First-principles data

Compound  Symmetry  Case  Theory  Result  lab value
Cs4Ga3BTe8  Cc  -  r2SCAN+rVV10  average volume per atom 37.3 A^3/atom  -
TeF6 (tellurium(VI) fluoride)  R-3  (0001) surface  r2SCAN+rVV10  IP 11.15 eV  -
Bi4Te5  C2/m  -  r2SCAN+rVV10  formation energy per atom -0.18 eV per atom  Bi4Te5 (P-3m1): formation enthalpy = -149.2 kJ/mol (powder, 298 K, EMF of concentration cells)
Hg2InNbO6  R-3  -  r2SCAN  formation energy per atom -1.59 eV per atom  -
Cu3AsS4  P-43m  spin-restricted  HSE06  average volume per atom 24.5 A^3/atom  Cu3AsS4 (Pmn21): volume = 18.37 Å³/atom (diffraction)
Ba5(BO3)3Br  C222_1  -  an estimate of Ce³⁺'s light (r2SCAN+U ΔSCF and a learned potential's force constants, scaled to measurement)  estimated Ce³⁺ 5d–4f photoluminescence (PL) energy 2.95 eV  -
Mg2SeS  Pmmn  Li on Mg's site  r2SCAN, against HSE06's band edges  dopant acceptor level above the VBM 0.26 eV; distance of the deepest charge transition level from the closer band edge 0.26 eV  -
foordite (tin niobate)  -  -  r2SCAN+rVV10  magnetic moment 0.00 Bohr magnetons per atom  -